{"formula": "Cs2Sn2O3", "sg": "I213", "observed": "Cs2Sn2O3 (Pnma): volume = 26.63 Å³/atom (diffraction)", "xc": "DFT-r2SCAN", "volume [Å³/atom]": 26.2}
{"formula": "chalcopyrite MgSiP2(110) surface", "sg": "I-42d", "xc": "DFT-r2SCAN", "surface energy [J/m2]": 0.90}
{"formula": "Zn17Zr18N36", "sg": "P3m1", "case": "H_i defect", "xc": "DFT-r2SCAN", "binding energy of one added H atom [eV]": 2.23, "volume that one added H atom takes up [Å³]": 0.2, "change of the cell's net moment with one H atom added [μB]": 0.00}
{"formula": "Zr6Al2N(111) surface", "sg": "Fm-3m", "xc": "DFT-r2SCAN", "surface energy [J/m2]": 1.71}
{"formula": "Ba3Ti14N21(2-1-13) surface", "sg": "R3", "xc": "DFT-r2SCAN", "surface energy [J/m2]": 1.24}
{"formula": "Sc3Zr7C9", "sg": "P1", "xc": "DFT-r2SCAN", "calculated band gap [eV]": 0.00}
{"formula": "KY2Au4", "sg": "I4/mmm", "xc": "DFT-r2SCAN", "net moment [μB/atom]": 0.00}
{"formula": "FeB-type HfSi(210) surface", "sg": "Pnma", "case": "sites: 1", "xc": "RPA, on RPBE's structures", "adsorption energy of C in the RPA [eV]": 2.21}
{"formula": "SrMg2B30C6N24", "sg": "P-3", "xc": "DFT-r2SCAN", "energy of formation [eV/atom]": -1.00}
{"formula": "ZnSi3C2N2(114) surface", "sg": "P-4m2", "xc": "DFT-r2SCAN", "surface energy [J/m2]": 2.58}
{"formula": "K2NiSnSe4", "sg": "I4/mcm", "xc": "DFT-r2SCAN", "net moment [μB/atom]": 0.00}
{"formula": "(CH4)8(CS2)", "sg": "C2", "xc": "r2SCAN+rVV10", "density [g/cm³]": 0.78, "energy above competing phases [meV/atom]": 22, "cohesive energy [eV/atom]": 3.71}